Task: estimate the PBEsol result for orthorhombic Mg3Zn4S3Se4 (Imm2) (under biaxial strain of -3% in the (001) plane).
Answer: volume per atom 22 Å³/atom

Task: estimate the LDA result for tetragonal WMoO6 (P4/mmm) (at a pressure of 3 GPa).
Answer: volume per atom 13 Å³/atom

Task: estimate the PBEsol result for monoclinic GeSSe (Pc).
Answer: volume per atom 25 Å³/atom

Q: What does PBEsol give for GaAlSb2 (P-4m2)?
A: The volume per atom is 29 Å³/atom.

Task: estimate the PBEsol result for Ca2AlTaO6 (P4/mmm).
Answer: volume per atom 12 Å³/atom

Task: estimate the r2SCAN result for zinc-blende GaP (F-43m).
Answer: volume per atom 20 Å³/atom
In experiments on it, the volume is 20.24 Å³/atom (diffraction).

Task: estimate the LDA result for InGaSe2 (R3m) (at 6 GPa).
Answer: volume per atom 23 Å³/atom

Task: estimate the SevenNet-0 (machine-learned potential) result for trigonal Ge3N4 (germanium nitride) (P31c) (+1.2% [0001] uniaxial strain).
Answer: volume per atom 13 Å³/atom

Task: estimate the RPBE result for cubic CaRuO3 (Pm-3m).
Answer: volume per atom 12 Å³/atom
In experiments on CaRuO3 (Pnma), the volume is 11.29 Å³/atom (diffraction).

Q: What does BLYP give for hexagonal Cu2BiSb (P-6m2) (under biaxial strain of -1% in the (0001) plane)?
A: The volume per atom is 23 Å³/atom.

Q: What does PBE give for trigonal SiSn (P3m1) (under biaxial strain of -0.5% in the (0001) plane)?
A: The volume per atom is 28 Å³/atom.

Q: What does MACE-MPA-0 (machine-learned potential) give for cubic PdFe (Pm-3m) (remark: not the ground state)?
A: The volume per atom is 14 Å³/atom.

Q: What does PBEsol give for AlGaP2 (P-4m2) (-1.5% uniaxial strain along [110])?
A: The volume per atom is 20 Å³/atom.

Task: estimate the PBEsol result for Na3K2F5 (R-3m).
Answer: volume per atom 15 Å³/atom

Q: What does PBEsol give for Al2CoCu (P4/mmm)?
A: The volume per atom is 12 Å³/atom.

Q: What does PET-OMat-S (machine-learned potential) give for tetragonal Pb2FeNbO6 (P4/mmm) (+1.6% [001] uniaxial strain)?
A: The volume per atom is 13 Å³/atom.